DFT results

Al$_3$InO$_6$ (space group #8) / GGA-PBEsol / lattice parameter along the a axis 12.24 Å / cell length b 3.047 Å / unit-cell parameter c 5.826 Å / β (conventional cell) 103.0 deg
W$_3$Ge$_2$Si$_4$ (space group #139) / GGA-PBE / heat of formation -0.17 eV atom⁻¹
AlZnV$_2$ (space group #123), (110) surface plane, d$_{slab}$ = 5.5 Å / GGA-PBEsol / average nearest-neighbor distance 2.545 Å / slab thickness between the outermost nuclei 3.929 Å / closest atom–atom distance 2.474 Å
BaTa2O6 (space group Pbam), (100) surface, 9.1 Å film / GGA-PBE (remark: doubtful: it includes the strain energy of another functional's geometry) / E$_{surf}$ 0.74 J/m^2
Cs$_2$ClBr (space group #166), (10-10) surface plane, d$_{slab}$ = 5.9 Å / HSE06@PBE / IP 6.24 eV
Al2CS (space group R3m), (11-20) surface, 13.8 Å film / HSE06@PBE / CBM depth below vacuum 3.58 eV
HfTi2NbN4 (space group P3m1), Bi substituting for Ti (site 1 of 2), 1 in 8 / r²SCAN (remark: doubtful: it includes the strain energy of another functional's geometry) / energy of substitution 8.68 eV
tetragonal CsO$_2$ (space group #139), (001) surface plane, d$_{slab}$ = 10.7 Å / GGA-PBE / electronic density of states near the Fermi level (within about 0.2 eV) 2.355 states/eV per atom
MnFeCo2 (space group Immm), (010) surface, 8.1 Å film / GGA-PBEsol / E$_{vac}$ − E$_F$ 4.85 eV
Janus SnSSe (space group #156), sheet, N = 2 layers / PBEsol+D3 (remark: doubtful) / IP 6.32 eV
o-RuZrP / r²SCAN / electronic density of states near the Fermi level (within about 0.4 eV) 0.516 states/eV per atom
Ni$_2$Pd (space group #164), neutral vacant Pd site (Va$_\text{Pd}$), 27-site supercell, μ_Ni at the Ni-rich limit / GGA-PBEsol / E$_f$ 1.61 eV
W4Se5Te3 (space group P3m1) / optB88-vdW / polycrystalline shear modulus in the Voigt-Reuss-Hill approximation 29.66 GPa / aggregate Young's modulus Y (VRH) 72.71 GPa / second-order elastic constant C$_{11}$ 158.0 GPa / second-order elastic constant C$_{12}$ 34.72 GPa
Ga$_2$TeSe (space group #156) / PBE+D3 / computed energy band gap 0.32 eV; vs lab value: GaTe0.5Se0.5 (alloy, monoclinic, C2/m): band gap 1.8 eV (nanostructure, photoluminescence)
H2CdO2 (space group P-3m1), neutral Cd vacancy, under -1.6% of biaxial strain in the (0001) plane (on the ordered crystal's own axes), 45-atom cell, from the pure elements / PBE+D3 (remark: doubtful: it includes the strain energy of another functional's geometry) / E$_f$ 4.59 eV
beta-Ga2O3 (space group C2/m), neutral Ga vacancy (4-fold site), 30-atom cell / GGA-PBEsol / net spin magnetisation per cell 3 μ_B / largest single-site spin moment (m$_{max}$) 0.586 μ_B
AlInPAs (space group #156), (11-20) surface plane, d$_{slab}$ = 6.1 Å / MACE-MPA-0 (machine-learned potential) / E$_{surf}$ 0.49 J/m^2
Ir$_2$CoPdSi$_8$ (space group #65), substitutional Pt impurity at the Ir site (Pt$_\text{Ir}$), 1/4 substitution / r²SCAN / energy of substitution 0.12 eV
Sn$_2$ZrTiS$_8$ (space group #12) / GGA-PBEsol / heat of formation -0.88 eV atom⁻¹
tetrataenite (FeNi), (101) surface plane, d$_{slab}$ = 10.3 Å / LDA / magnetic moment 1.66 μB/atom
ZrHf$_2$C$_3$ (space group #71), (001) surface plane, d$_{slab}$ = 19.6 Å / GGA-PBEsol / average nearest-neighbor distance 2.272 Å / slab thickness between the outermost nuclei 17.92 Å / closest atom–atom distance 2.170 Å
AlGaAsSb (space group #156) / r²SCAN (remark: doubtful: it includes the strain energy of another functional's geometry) / heat of formation -0.36 eV atom⁻¹
BeF2 (space group P6222), (10-11) surface, 13.3 Å film / r²SCAN / average nearest-neighbor distance 1.513 Å / slab thickness between the outermost nuclei 11.60 Å / closest atom–atom distance 1.427 Å
W$_3$VTi$_2$N$_6$ (space group #44) / LAK (remark: doubtful: it includes the strain energy of another functional's geometry) / energy of mixing ΔE$_{mix}$ (reference states: VWN$_2$ and TiWN$_2$, both in space group Imm2) -5.560 meV/atom